Calculations on 2H-NbS2 (space group P63/mmc) (-2.4% biaxial strain in the (0001) plane) with r²SCAN+rVV10 yield a cell volume per atom of 18.8 Å³ per atom.

With LDA+SOC, we obtain for scandium gallium aluminum nitride (Sc2GaAlN4) (space group P3m1) a K0 of 174 GPa.

Calculations on NaIrSSe (space group R3m) with LMBJ yield a calculated minimum vertical band gap of 1.724 eV.

Calculations on titanium tantalum gallium carbide (TiTaGaC) (space group P-3m1) with DFT (r2SCAN) yield a N(E) within ~0.2 eV of EF of 0.276 states/eV per atom.

With DFT (PBEsol), we obtain for Sc3NiGa2Al3 intermetallic (space group P-62m) a cell volume per atom of 16.7 Å³ per atom.

Calculations on Cd3Hg3Se2Te4 (space group Cm) (+1.2% uniaxial strain along [010]) with Stillinger-Weber (force field) (remark: without LO-TO splitting) yield an ω_max(Γ) of 234 1/cm.

Calculations on Ta2Al intermetallic (space group P-62m) with EAM (force field) (remark: without LO-TO splitting) yield an ω_max(Γ) of 227 1/cm.

Calculations on Hf5Pt3 intermetallic (space group P-4m2) (+3% uniaxial strain along [001]) with optPBE-vdW yield a N(E) within ~0.2 eV of EF of 0.756 states/eV per atom, a total energy per atom referenced to zero strain of 13.35 meV atom⁻¹ and a uniaxial stress (+ tensile, − compressive) of 7.179 GPa.

With DFT (PBEsol), we obtain for Ge2BiGaSe5 (space group Cm) a frequency of the lowest Γ-point optical mode (negative values denote imaginary frequencies) of -119.4 1/cm.

Calculations on Au4Ag3 intermetallic (space group I4/mmm) with DFT (r2SCAN) (remark: without LO-TO splitting) yield an ω_max(Γ) of 157 1/cm.

With DFT (PBEsol), we obtain for barium zirconium titanium oxide (Ba2ZrTiO6) (space group Fm-3m) (+0.75% uniaxial strain along [111]) a total energy per atom referenced to zero strain of 0.594 meV atom⁻¹ and a uniaxial stress (+ tensile, − compressive) of 1.876 GPa.

Calculations on SrCaAu2Sn2 intermetallic (space group P-3m1) with DFT (PBEsol) (remark: without LO-TO splitting) yield an ω_max(Γ) of 205 1/cm.

Calculations on 1T-PdS2 with HSE06+D3(BJ) yield a cell volume per atom of 16.1 Å³ per atom. In experiments on PdS2 (Pbca), the volume is 18.99 Å³/atom (diffraction).

With PET-OMat-S+D3(BJ) (machine-learned potential), we obtain for Hg5S2Se2Te (space group R3m) a frequency of the lowest Γ-point optical mode (negative values denote imaginary frequencies) of 12.94 1/cm.

Calculations on CsRbCl2 (space group P4/mmm) with DFT (LDA) yield a calculated electronic band gap of 4.68 eV.

With hybrid DFT (HSE06), we obtain for magnesium zinc iodide (MgZnI2) (space group P63/mmc) a calculated electronic band gap of 2.55 eV.

Calculations on CdGeN2 (space group I-42d) with PET-MAD-S 1.6 (machine-learned potential) (remark: without LO-TO splitting) yield an ω_max(Γ) of 773 1/cm.

Calculations on InAuSn intermetallic (space group F-43m) with PET-OMat-S (machine-learned potential) yield a G_VRH of 14.89 GPa, a modulus of elasticity (Hill average) of 40.70 GPa, a C11 of 70.51 GPa, a C12 of 40.80 GPa, a C44 of 14.92 GPa and a ν_VRH of 0.366.

Calculations on sodium lanthanum hafnium oxide (NaLaHfO4) (space group P4/nmm) with MACE-MPA-0 (machine-learned potential) (remark: without LO-TO splitting) yield an ω_max(Γ) of 762 1/cm.

With DFT (r2SCAN), we obtain for cadmium mercury thallium chloride (Cd3HgTl4Cl4) (space group I-42m) (+2.4% biaxial strain in the (001) plane, other dimensions held) (remark: doubtful) a N(E) within ~0.4 eV of EF of 0.090 states/eV per atom.

Calculations on Pb4CdSnSe6 (space group P-3m1) with N12 yield an E_f of -0.44 eV per atom.

Calculations on SrZrP2O8 (space group C2/m) with hybrid DFT (HSE06) yield a frequency of the lowest Γ-point optical mode (negative values denote imaginary frequencies) of -27.53 1/cm.

Calculations on Zn2SnGeP4 (space group I-4) (+1.2% shear strain between [100] and [001]) with DFT (r2SCAN) yield a total energy per atom referenced to zero strain of 0.601 meV atom⁻¹ and a shear stress τ of 0.757 GPa.

With DFT (PBEsol), we obtain for ScPtPdIn intermetallic (space group F-43m) an E_f of -0.92 eV per atom.